[GFN1-xTB (tight binding)] NbSi4C5 in P3m1 (remark: without LO-TO splitting): top optical phonon = 808 cm⁻¹
[r2SCAN+rVV10] GdRu2Ge2 in I4/mmm: density of states within about 0.2 eV of the Fermi level = 0.510 states/eV per atom, spin polarisation near the Fermi level = -4.62 %, largest spin moment on one atom = 6.832 μB
[PET-MAD-S 1.6 (machine-learned potential)] CdCu3S4 (cadmium copper sulfide) in P3m1: shear modulus (Hill average) = 17.70 GPa, Young's modulus (Hill average) = 49.40 GPa, elastic constant C11 = 101.7 GPa, elastic constant C12 = 65.57 GPa, elastic constant C13 = 61.74 GPa, elastic constant C33 = 130.6 GPa
[r2SCAN] CaMgCo2Al8 intermetallic in Cmmm, (001)-plane biaxial strain: +2%: density of states within about 0.4 eV of the Fermi level = 0.254 states/eV per atom
[PBEsol] CoSi2 (cobalt silicide) in Fm-3m, using the RuSi2 cell parameters: density of states within about 0.2 eV of the Fermi level = 0.508 states/eV per atom, mean Fermi velocity = 5.659 10⁵ m/s, largest spin moment on one atom = 0.000 μB
[PBEsol] Sr3TiMoO7 in I4mm, -1.6% uniaxial strain along [100]: lattice constant c = 20.62 Å, density = 5.574 g/cm³, mean distance to the nearest neighbour = 2.098 Å, shortest distance from Mo to its first shell of neighbours = 1.917 Å, longest distance from Mo to its first shell of neighbours = 2.073 Å, mean transverse strain = 0.373 %
[MACE-MPA-0 (machine-learned potential)] HfW3Se8 (hafnium tungsten selenide) in P1 (remark: without LO-TO splitting): top optical phonon = 228 cm⁻¹
[BLYP] In4N2PSb in Cm, (001)-plane biaxial strain: +2%, cell clamped out of plane: density of states within about 0.2 eV of the Fermi level = 0.218 states/eV per atom
[PBEsol] In3Sc5N8 in P3m1, on the lattice of In3Ga5N8: mean electron mass = 0.31 electron masses
[HSE06+D3(BJ)] zinc-blende MgSe in F-43m: calculated smallest direct gap = 3.653 eV [observed: band gap = 4.05 eV (zinc blende, 300 K)]
[PBEsol] BaGa2H2 (barium gallium hydride) in P-3m1, uniaxial strain ε = +3% along [0001]: volume = 17.2 Å³ per atom [observed: unstrained BaGa2H2 (P-3m1): volume = 17.40 Å³/atom (diffraction)]
[LDA] YPt2InP in P4/nmm: density of states within about 0.2 eV of the Fermi level = 0.653 states/eV per atom
[PET-MAD-S 1.6 (machine-learned potential)] Cd3Hg3Se2Te4 in P3m1: volume = 33.3 Å³ per atom
[r2SCAN] Y2Lu5GaN8 (yttrium lutetium gallium nitride) in P4/mmm: bulk modulus = 181 GPa
[EAM (force field)] W in Im-3m, -1.5% biaxial strain in the (001) plane: energy relative to the unstrained cell = 12.73 meV/atom, mean in-plane stress, positive in tension = -8.617 GPa
[r2SCAN] ScSbSeTe2, atomically thin sheet, +4% in-plane biaxial strain (remark: doubtful): electron affinity = 4.53 eV